First-principles data

crystal & space group & system & measured & method & volume [Å³/atom] \\
\hline
CuAu$_{2}$SbS$_{4}$ & #121 & - & - & r2SCAN+SOC & 22 \\
B2 GaIr & - & - & volume = 13.55 Å³/atom (diffraction) & LDA & 14 \\
Hg$_{2}$ZnAu$_{6}$Pt$_{3}$ & #35 & +2% biaxial strain in the (100) plane & - & PET-OMat-S (machine-learned potential) & 18 \\
stannite ZnCu$_{2}$SiTe$_{4}$ & - & -1.2% biaxial strain in the (100) plane & - & GGA-PBEsol & 26 \\
FeGeN$_{2}$ & #194 & - & - & LDA & 10 \\
ZnAuSrBa & #160 & - & - & r2SCAN+D3(BJ)-ATM & 37 \\
AlGaCuNi & #216 & - & - & GGA-PBEsol & 12 \\
PdLiCsH$_{2}$ & #107 & - & - & GGA-PBEsol & 19 \\
Al$_{2}$MgO$_{4}$ spinel & #227 & -1.2% uniaxial strain along [111] & unstrained Al2MgO4 (Fd-3m): volume = 9.87 Å³/atom (diffraction) & r²SCAN & 9 \\
BiF$_3$Fr$_2$H$_3$Rb & Fmm2 & - & - & PET-MAD-S 1.6 (machine-learned potential) & 24 \\
NbHfTa$_{2}$C$_{2}$ & #2 & - & - & SevenNet-l3i5 (machine-learned potential) & 15 \\
LuSbO2 & C2/m & - & - & HSE06 & 17 \\